Within r²SCAN, rhombohedral Lu6MoO12 (R-3) (-1% uniaxial strain along [0001]) is found to have an average volume per atom of 13 Å^3/atom.
YAu2Zn5 (Immm) was studied in r²SCAN, where its average volume per atom equals 18 Å^3/atom.
Within SOGGA, cooperite (platinous sulfide) is found to have an average volume per atom of 18 Å^3/atom. In the lab, PtS (P42/mmc) shows a volume of 18.36 Å³/atom (diffraction).
Within GGA-PBEsol, Ti5In3 (P63/mcm) is found to have an average volume per atom of 19 Å^3/atom.
Within r2SCAN+D3(BJ), TiMo2S6 (Cm) (-1% biaxial strain in the (100) plane) is found to have an average volume per atom of 18 Å^3/atom.
Within MACE-MPA-0 (machine-learned potential), Ga3BP4 (No. 121) is found to have an average volume per atom of 18 Å^3/atom.
Within PET-OMat-S (machine-learned potential), Zn12MoCr2 (No. 87) is found to have an average volume per atom of 15 Å^3/atom.
Within GGA-PBEsol, Au3PO4 (No. 121) is found to have an average volume per atom of 14 Å^3/atom.
Within PET-OMat-S+D3(BJ) (machine-learned potential), AlRbS2 (No. 84) is found to have an average volume per atom of 37 Å^3/atom.
Within HSE, ordered ZnS0.5Te0.5 (No. 122) is found to have an average volume per atom of 24 Å^3/atom.
cobalt diboride (No. 59) was studied in GGA-PBEsol, where its average volume per atom equals 8 Å^3/atom.
Within HSE, ordered Mg0.25Zn0.5Hg0.25Se (No. 39) is found to have an average volume per atom of 25 Å^3/atom.
VPt2S3Se3 (Cm) was studied in rev-vdW-DF2, where its average volume per atom equals 19 Å^3/atom.
Within MACE-MPA-0 (machine-learned potential), RuMo2Ti2 (No. 139) (+2.4% uniaxial strain along [100]) is found to have an average volume per atom of 16 Å^3/atom.
CdCr2VO6 (R3) (+3% uniaxial strain along [11-20]) was studied in GGA-PBEsol, where its average volume per atom equals 10 Å^3/atom.
Within CHGNet 0.3.0 (machine-learned potential), Fe14AlSn (Cmmm) (-2% biaxial strain in the (010) plane) is found to have an average volume per atom of 12 Å^3/atom.